First-principles data

FeLiP (#129) by r²SCAN → heat of formation -0.60 eV atom⁻¹
AgCs2NbTe4 (#70) by r²SCAN+rVV10 → bulk modulus B_0 16 GPa
AlCoFe4 (#123) by r²SCAN → heat of formation -0.13 eV atom⁻¹
Co3Fe2Si (#164), double counting: fixed, bands: pbesol, kelvin: 600 by PBEsol+DMFT at 600 K with a fixed double counting → magnetic-ion character at the poorer band edge in DMFT, set to 0 if gapless or if a wide band determines the gap 0.00 %
Eu2AgGa7 (P-4m2) by r²SCAN → density ρ 7.41 g/cm3, E_compound − E_competing phases -2 meV/atom, cohesion energy 3.20 eV atom⁻¹, total DOS at the Fermi energy 0.33 per eV per atom
DyMnSi (Pnma) by r²SCAN (remark: 4f moments left out) → magnetic moment 0.00 μ_B/atom
Al7Ca2 (#12) by r²SCAN → volume 20.2 A^3/atom
Al8YZr3 (#160) by r²SCAN (remark: the magnetic order is undecided) → highest magnetic moment on any atom 0.18 μ_B, saturation magnetization 0.02 T, abs(P(E_F)) 20 %, energy gain of the FM state over the most stable alternative spin configuration 2 meV per magnetic atom
B2CoTa2 (#127) by r²SCAN (remark: the magnetic order is undecided) → highest magnetic moment on any atom 1.63 μ_B, saturation magnetization 0.00 T, abs(P(E_F)) 0.00 %, energy gain of the FM state over the most stable alternative spin configuration -1 meV per magnetic atom
P4Sr3 (#43) by derived from diffusion Monte Carlo on cohesion (with LDA's fixed nodes) and from the RPA on formation and cohesion (on r²SCAN's orbitals) → RPA underestimation of the cohesive energy 0.03 eV atom⁻¹
Br4K2Te (#139) by r²SCAN+rVV10 → bulk modulus B_0 14 GPa
MgSnP2 (I-42d) by diffusion Monte Carlo on cohesion (with LDA's fixed nodes) → atomisation energy per atom calculated with diffusion QMC 3.37 eV atom⁻¹
AgCs2F4 (#64) by HSE → theoretical smallest direct gap 2.88 eV
AgTe2Y (#113) by r²SCAN → magnetic moment 0.00 μ_B/atom
CrB-type tantalum monoboride by GGA-PBEsol → bulk modulus B_0 303 GPa [measured: bulk modulus = 302 GPa (compression measurement)]
FeVZr (#38) by r²SCAN → shear modulus G 53 GPa, Young's modulus of elasticity 140 GPa
(10-12) As4SiTe7 surface (#164) by r²SCAN+rVV10 → surface formation energy 0.38 J m⁻²
Ba2CoO4 (Pnma) by r²SCAN+U → density ρ 5.61 g/cm3, E_compound − E_competing phases -18 meV/atom
ferrous metasilicate (#15) by r²SCAN+U → highest magnetic moment on any atom 3.51 μ_B, saturation magnetization 0.00 T, energy gain of the FM state over the most stable alternative spin configuration -1 meV per magnetic atom
(331) CaMgNi4 surface (#216) by r²SCAN → surface formation energy 1.54 J m⁻²
Co4GaSn3 (R3), (21-31) surface by r²SCAN → surface formation energy 1.00 J m⁻²
(110) AlFeO5Ti surface (#36) by r²SCAN → E_vac − E_VBM 6.20 eV
Fe4O9Ti2 (#9) by r²SCAN+U → volume 10.4 A^3/atom
In7Sr2 (#164) by r²SCAN → bulk modulus B_0 41 GPa
Lu3Y (#194) by r²SCAN → heat of formation 0.01 eV atom⁻¹
raspite (lead tungstate) (#14) by r²SCAN+U → shear modulus G 29 GPa, Young's modulus of elasticity 75 GPa
AgBa2Ga7 (#115), no spin by r²SCAN → density ρ 6.40 g/cm3, cohesion energy 3.15 eV atom⁻¹, total DOS at the Fermi energy 0.336 per eV per atom
Sr3Cu2Sc2O5S2 (I4/mmm) by r²SCAN → volume 15.3 A^3/atom [measured: volume = 15.42 Å³/atom (diffraction)]
LiO6SbTe (#163) by diffusion Monte Carlo on cohesion (with LDA's fixed nodes) → atomisation energy per atom calculated with diffusion QMC 3.95 eV atom⁻¹
(111) thallium(III) sulfide surface (#9) by r²SCAN+rVV10 → surface formation energy 0.32 J m⁻²
Na2B12H12 (P21/c) by r²SCAN → magnetic moment 0.00 μ_B/atom
Co4Ge6Sc (#121) by r²SCAN → density ρ 7.40 g/cm3, E_compound − E_competing phases 14 meV/atom, cohesion energy 4.44 eV atom⁻¹, total DOS at the Fermi energy 0.46 per eV per atom